With DFT-PBEsol, we obtain for Tl2BiSbTe4 in P-1 a unit cell dimension a of 4.456 Å, a unit-cell edge length b of 7.723 Å and a c-axis lattice parameter of 8.127 Å. With DFT-PBEsol, we obtain for cubic Ni₆PtFe in Fm3̄m, No. 225 a unit cell dimension a of 7.104 Å. With DFT-PBE, we obtain for tetragonal In₄AuMn in I422, No. 97 a unit cell dimension a of 6.916 Å, a ρ of 8.889 g/cm^3, an average nearest-neighbour interatomic distance of 2.891 Å and an Au–neighbour distance averaged over the 10 closest atoms of 2.913 Å. With DFT-PBEsol, we obtain for In3SbBi2 in P3m1 a unit cell dimension a of 4.702 Å and a c-axis lattice parameter of 11.53 Å. Calculations on Ti2NbAl3 in P-3m1 with DFT-PBEsol yield a unit cell dimension a of 4.504 Å, a c-axis lattice parameter of 5.481 Å, a ρ of 4.649 g/cm^3, an average nearest-neighbour interatomic distance of 2.665 Å and a shortest nearest-neighbor distance of 2.627 Å. With DFT-PBEsol, we obtain for trigonal AlScCu₂O₄ in P3̄m1, No. 164 a unit cell dimension a of 3.028 Å and a c-axis lattice parameter of 11.41 Å. With DFT-PBEsol, we obtain for Ni_Pt in rhombohedral PtRh in R3̄m, No. 166 (25% Ni doping) a unit cell dimension a of 2.688 Å, a c-axis lattice parameter of 13.21 Å, a doped-site bond distance d_avg, averaged over the 12 nearest neighbours of 2.691 Å and a volume change per atom of -3.474 %. Calculations on trigonal SnSSe in P3m1, No. 156 with PBE+D3(BJ) yield a unit cell dimension a of 3.747 Å and a c-axis lattice parameter of 11.83 Å. With DFT-PBE, we obtain for W_Mo (next to 4 Ir and 8 Mo) in tetragonal CuIrMo₆ in P4/mmm, No. 123 (8.33% W doping) a unit cell dimension a of 3.943 Å, a c-axis lattice parameter of 7.808 Å, a doped-site bond distance d_avg, averaged over the 12 nearest neighbours of 2.795 Å and a volume change per atom of 0.183 %. Calculations on orthorhombic MoSeTe in Pmn2₁, No. 31 with PBE+D3(BJ) yield a unit cell dimension a of 3.367 Å, a unit-cell edge length b of 6.140 Å, a c-axis lattice parameter of 12.72 Å, a ρ of 7.643 g/cm^3, an average nearest-neighbour interatomic distance of 2.602 Å and an avg. interlayer spacing of 6.358 Å. Calculations on Au_Zn (site 4 of 5) in monoclinic Zn₅S₄Se in Cm, No. 8 (1 in every 15 substituted) with DFT-PBEsol yield a unit cell dimension a of 12.76 Å, a unit-cell edge length b of 3.824 Å, a c-axis lattice parameter of 9.394 Å, a doped-site bond distance d_avg, averaged over the 4 nearest neighbours of 2.438 Å and a volume change per atom of 0.562 %. With DFT-PBE, we obtain for Si2CGe in P3m1 a unit cell dimension a of 3.486 Å and a c-axis lattice parameter of 11.80 Å. Calculations on B_Si (site 2 of 3) in orthorhombic SnSi₅Ge₆ in Pmm2, No. 25 (1 in every 10 substituted) with DFT-PBEsol yield a unit cell dimension a of 3.914 Å, a unit-cell edge length b of 11.86 Å, a c-axis lattice parameter of 5.596 Å, a doped-site bond distance d_avg, averaged over the 4 nearest neighbours of 2.128 Å and a volume change per atom of -3.601 %. With PBE+D3(BJ), we obtain for triclinic W₄S₅Se₃ in P1, No. 1 a unit cell dimension a of 3.201 Å, a unit-cell edge length b of 5.533 Å and a c-axis lattice parameter of 12.82 Å. Calculations on orthorhombic CaSrGe in Pnma, No. 62 with DFT-PBE yield a unit cell dimension a of 8.162 Å, a unit-cell edge length b of 4.977 Å and a c-axis lattice parameter of 9.198 Å. When it is measured, a = 8.124, b = 4.949, c = 9.184 Å (single crystal, single-crystal X-ray diffraction, on the paper's own axes). With DFT-PBE, we obtain for monoclinic Ta₂HfMgO₈ in P2, No. 3 a unit cell dimension a of 4.806 Å, a unit-cell edge length b of 5.762 Å and a c-axis lattice parameter of 5.131 Å. With DFT-r2SCAN, we obtain for Cl_O (site 1 of 3) in orthorhombic tantalum(V) oxide in Cmmm, No. 65 (5% Cl doping) a unit cell dimension a of 3.835 Å, a unit-cell edge length b of 13.06 Å, a c-axis lattice parameter of 3.894 Å, a doped-site bond distance d_avg, averaged over the 2 nearest neighbours of 2.450 Å and a volume change per atom of 0.247 %. With DFT-PBEsol, we obtain for monoclinic iron arsenide sulfide in P2₁/c, No. 14 a unit cell dimension a of 5.655 Å, a unit-cell edge length b of 5.587 Å and a c-axis lattice parameter of 5.678 Å. In experiments on FeAsS (P21/c), a = 5.761, b = 5.684, c = 5.767 Å (single crystal, 298 K, single-crystal X-ray diffraction, on the paper's own axes). With DFT-r2SCAN, we obtain for N_C (next to 2 Ta and 4 Zr) in orthorhombic Ta₂ZrC₃ in Pmmn, No. 59 (8.33% N doping) a unit cell dimension a of 3.207 Å, a unit-cell edge length b of 4.532 Å, a c-axis lattice parameter of 9.628 Å, a doped-site bond distance d_avg, averaged over the 6 nearest neighbours of 2.305 Å and a volume change per atom of -0.496 %. With DFT-PBEsol, we obtain for Hg_Al in orthorhombic AlGa₃AsP₂Sb in Aem2, No. 39 (1 in every 4 substituted) a unit cell dimension a of 8.057 Å, a unit-cell edge length b of 7.913 Å, a c-axis lattice parameter of 11.49 Å, a doped-site bond distance d_avg, averaged over the 4 nearest neighbours of 2.530 Å and a volume change per atom of 0.916 %. With DFT-PBE, we obtain for rhombohedral ZrHf₂CN in R3m, No. 160 a unit cell dimension a of 3.285 Å and a c-axis lattice parameter of 23.61 Å. Calculations on CdI2-type stannic selenide with r2SCAN+D3(BJ) yield a unit cell dimension a of 3.825 Å, a c-axis lattice parameter of 6.228 Å, a ρ of 5.823 g/cm^3, an average nearest-neighbour interatomic distance of 2.712 Å and a Se–neighbour distance averaged over the 3 closest atoms of 2.712 Å. As measured, it has a = 3.808, c = 6.129 Å (powder X-ray diffraction) and a density of 6.01 g/cm³ (trigonal). Calculations on P_Sb (next to 1 Al and 3 Ga) in trigonal Al₂GaSb₃ in P3m1, No. 156 (1 in every 12 substituted) with DFT-r2SCAN yield a unit cell dimension a of 4.325 Å, a c-axis lattice parameter of 10.56 Å, a doped-site bond distance d_avg, averaged over the 4 nearest neighbours of 2.457 Å and a volume change per atom of -2.743 %. With DFT-PBEsol, we obtain for Co_Cu (site 1 of 2) in kesterite ZnCu₂GeTe₄ (25% Co doping, +0.8% biaxial strain in the (001) plane) a unit cell dimension a of 6.023 Å, a c-axis lattice parameter of 11.75 Å, a doped-site bond distance d_avg, averaged over the 4 nearest neighbours of 2.463 Å and a volume change per atom of -0.414 %.